| formula | space group | system | theory | remark | ΔHf [eV/atom] | lab value |
|---|---|---|---|---|---|---|
| O6Pb2SnTi | Fm-3m, #225 | - | MACE-MPA-0 (machine-learned potential) | - | -1.98 | - |
| Pt2S2SeSnTe3 | - | freestanding sheet | DFT-PBEsol | - | -0.30 | - |
| BiSbTe3 | P2_1/m, #11 | - | DFT (LDA) | doubtful: it includes the strain energy of another functional's geometry | -0.15 | - |
| AsGa3Sb2 | Cmc2_1, #36 | - | MACE-MPA-0 (machine-learned potential) | - | -0.21 | - |
| Co2Si2TiV | P2_1/m, #11 | - | DFT (LDA) | - | -0.81 | - |
| Hf3Sb | P6_3/mmc, #194 | - | PET-MAD-S 1.6 (machine-learned potential) | - | -0.29 | - |
| Ge2Pd6Si | P-6, #174 | - | PET-OMat-S (machine-learned potential) | - | -0.58 | - |
| HgSeTeZn | P3m1, #156 | - | vdW-DF-cx | doubtful: it includes the strain energy of another functional's geometry | -0.27 | - |
| TlAs | F-43m | - | DFT-PBE | - | 0.10 | - |
| LaCeNi5Cu5 | Amm2 | - | optB88-vdW | doubtful: it includes the strain energy of another functional's geometry | -0.28 | - |
| HfO4Si | Fmmm, #69 | - | DFT-PBE | doubtful: it includes the strain energy of another functional's geometry | -3.08 | HfO4Si (I41/amd): formation enthalpy -2050 kJ/mol (powder, 298 K, drop solution calorimetry) |
| GeN4Si2 | P2_1/m, #11 | - | SevenNet-l3i5 (machine-learned potential) | - | -0.77 | - |
| BiS3Sb3Te3 | Cm, #8 | - | PBE+D3(BJ) | - | -0.24 | - |
| AlAs2Ga3P2 | R3m, #160 | - | PET-OMat-S (machine-learned potential) | - | -0.40 | - |
| BaSrZr2O6 | I-42m | - | DFT-PBEsol | doubtful: it includes the strain energy of another functional's geometry | -3.38 | - |
| delafossite CuInO2 | R-3m, #166 | - | PBE+D3 | doubtful: it includes the strain energy of another functional's geometry | -1.11 | - |
| BiSbSeTe2 | R3m, #160 | - | DFT (LDA) | doubtful: it includes the strain energy of another functional's geometry | -0.25 | - |
| chalcopyrite AlLiTe2 | - | - | MS2 | doubtful: it includes the strain energy of another functional's geometry | -0.78 | - |
| Al6As3SbP2 | Cm | - | DFT-PBEsol | - | -0.41 | - |
| GaAlS3 | C2/m | - | DFT-PBEsol | - | -0.88 | - |
| BaO6PbTi2 | I4mm, #107 | - | DFT-PBE | - | -2.72 | - |
| GeO8SiSn2 | Imm2, #44 | - | MACE-MPA-0+D3(BJ) (machine-learned potential) | - | -2.08 | - |
| InGaAs2 | P3m1 | - | PET-OMat-S (machine-learned potential) | - | -0.25 | - |
| K4TaNb3S12 | R3m | - | PET-MAD-S 1.6 (machine-learned potential) | - | -1.23 | - |